First-principles data

PbS<sub>2</sub>O<sub>5</sub> in No. 14 was studied in mBJ, where its calculated band gap equals 5.17 eV.

Within DFT-LDA, PtRbCsCl<sub>3</sub>Br<sub>3</sub> in No. 160 is found to have a formation energy of -1.51 eV/atom.

C in Fd-3m was studied in optB86b-vdW, where its energy relative to the P63/mmc structure equals 36.71 meV/atom.

Within PET-OMat-S (machine-learned potential), TaNa<sub>3</sub>S<sub>4</sub> in No. 217 is found to have a volume of 23.5 Å³/atom.

Within MACE-MPA-0+D3(BJ) (machine-learned potential), GaInSeTe in No. 164 (-1% biaxial strain parallel to (0001)) is found to have a lowest optical phonon at the zone centre (negative if imaginary) of 16.47 cm⁻¹.

MoWSe<sub>2</sub>Te<sub>2</sub> in No. 156 (at p = 1.5 GPa) was studied in optB88-vdW, where its volume equals 23.3 Å³/atom.

NbTaP<sub>2</sub> in No. 156 was studied in DFT (PBE) (remark: doubtful), where its density of states within about 0.2 eV of the Fermi level equals 0.426 states/eV per atom.

Within HSE06@PBE, ZrRbCsBr<sub>3</sub>I<sub>3</sub> in No. 5 is found to have a calculated band gap of 3.09 eV.

Within PBE+D3(BJ), ZrTe<sub>2</sub> in No. 64 is found to have a density of states within about 0.4 eV of the Fermi level of 0.352 states/eV per atom.

HgMgO<sub>2</sub> in No. 156 was studied in DFT-LDA, where its volume equals 13.9 Å³/atom.

FeMn<sub>2</sub>CSn in No. 123 (uniaxially strained by +3% along [100]) was studied in r2SCAN meta-GGA, where its density of states within about 0.2 eV of the Fermi level equals 0.668 states/eV per atom, its spin polarisation near the Fermi level equals -48.59 % and its largest spin moment on one atom equals 3.031 μB.

Ga4Sb3As in P-43m (-1% uniaxial strain along [001]) was studied in SevenNet-l3i5 (machine-learned potential), where its volume equals 27.9 Å³/atom.

ZnCdGe<sub>2</sub>O<sub>6</sub> in No. 146 was studied in DFT (PBE), where its lattice constant a equals 5.132 Å, its lattice constant c equals 14.74 Å, its density equals 6.211 g/cm³ and its mean distance to the nearest neighbour equals 1.951 Å.

MnLiAs in No. 129 (-0.5% biaxial strain parallel to (001)) was studied in PET-OMat-S (machine-learned potential), where its volume equals 15.6 Å³/atom. When unstrained MnLiAs (P4/nmm) is measured, the volume is 18.72 Å³/atom (diffraction).

Within DFT (PBE), Al<sub>2</sub>AsSb in No. 160 (remark: without LO-TO splitting) is found to have a highest zone-center phonon frequency of 346 cm-1.

Within PET-MAD-S 1.6+D3(BJ) (machine-learned potential), PbMg5S3Se3 in Cm is found to have a lowest optical phonon at the zone centre (negative if imaginary) of 32.42 cm⁻¹.

GaSc<sub>5</sub>AlN<sub>7</sub> in No. 8 was studied in PET-OMat-S+D3(BJ) (machine-learned potential), where its formation energy equals -1.70 eV/atom.

Within PET-MAD-S 1.6 (machine-learned potential), Al<sub>4</sub>HfNa in No. 6 is found to have a volume of 18.8 Å³/atom.

LiTaO3 in P4/mbm was studied in BLYP, where its volume equals 11.9 Å³/atom. When LiTaO3 (R3c) is measured, the volume is 10.56 Å³/atom (diffraction).

NiPtSi in No. 216 was studied in DFT (PBE), where its lattice constant a equals 5.545 Å, its density equals 10.98 g/cm³ and its mean distance to the nearest neighbour equals 2.401 Å.

Within DFT (PBE), SnSi<sub>2</sub>O<sub>6</sub> in No. 21 (at p = 5 GPa) (remark: doubtful) is found to have a hole mass (harmonic mean over directions) of 1.720 m_e.

AgAuNi<sub>2</sub> in No. 25 (uniaxially strained by -1% along [100]) was studied in DFT (PBEsol), where its volume equals 13.8 Å³/atom.

Within r2SCAN meta-GGA, ZnCa<sub>2</sub>N<sub>2</sub> in No. 139 (uniaxially strained by +2.4% along [110]) is found to have an energy relative to the unstrained cell of 3.703 meV/atom and a uniaxial stress, positive in tension of 2.981 GPa.

Within DFT-LDA, cubic TiBaO<sub>3</sub> (at p = 4 GPa) (remark: without LO-TO splitting) is found to have a highest zone-center phonon frequency of 492 cm-1. As measured, TiBaO3 (P4mm) at ambient pressure has a highest zone-centre phonon of 515 cm⁻¹ (single crystal, Raman).

Within rev-vdW-DF2, Bi<sub>2</sub>MnSe<sub>2</sub>Te<sub>2</sub> in No. 160 ((0001)-plane biaxial strain: +2%, cell clamped out of plane) is found to have a mean distance to the nearest neighbour of 2.913 Å, a shortest distance from Te to its first shell of neighbours of 2.946 Å and a longest distance from Te to its first shell of neighbours of 3.278 Å.

Within DFT (PBEsol), TiPbO<sub>3</sub> in No. 160 is found to have a formation energy of -2.40 eV/atom. As measured, TiPbO3 (P4mm) has a formation enthalpy of -1195 kJ/mol (298 K).

Within HSE06 hybrid DFT, TiZrS<sub>4</sub> in No. 164 (+1.2% biaxial strain parallel to (0001)) (remark: doubtful: the step to a band edge, which was taken from another method's bands, may not hold here) is found to have a calculated band gap of 0.82 eV.

Within DFT (PBEsol), half-Heusler BiNiLu (-1% biaxial strain parallel to (001)) (remark: without LO-TO splitting) is found to have a highest zone-center phonon frequency of 189 cm-1.

Within DFT (PBEsol), Ti in P6/mmm is found to have a volume of 16.5 Å³/atom. When Ti (P63/mmc) is measured, the volume is 17.66 Å³/atom (diffraction).

Fe2O3 in R-3c was studied in DFT (PBEsol) (remark: doubtful: the run may have ended in a false, metastable or unconverged electronic or spin state), where its lattice constant a equals 4.729 Å, its lattice constant c equals 13.27 Å, its density equals 6.191 g/cm³, its mean distance to the nearest neighbour equals 1.880 Å, its shortest distance from O to its first shell of neighbours equals 1.880 Å and its longest distance from O to its first shell of neighbours equals 1.950 Å. When it is measured, a = 5.036, c = 13.749 Å (α, hematite) and the density is 5.2749 g/cm³ (rhombohedral, 300 K).

ZrHfAs<sub>3</sub>Se in No. 99 (+2% biaxial strain parallel to (110)) was studied in DFT-LDA, where its lattice constant a equals 3.751 Å, its lattice constant c equals 8.065 Å, its density equals 8.395 g/cm³, its mean distance to the nearest neighbour equals 2.720 Å, its shortest distance from Hf to its first shell of neighbours equals 2.772 Å and its longest distance from Hf to its first shell of neighbours equals 2.863 Å.

CaCu5-type Co<sub>5</sub>Gd was studied in DFT (PBEsol), where its volume equals 13.2 Å³/atom. Experimentally, Co5Gd (P6/mmm) has a volume of 14.16 Å³/atom (diffraction).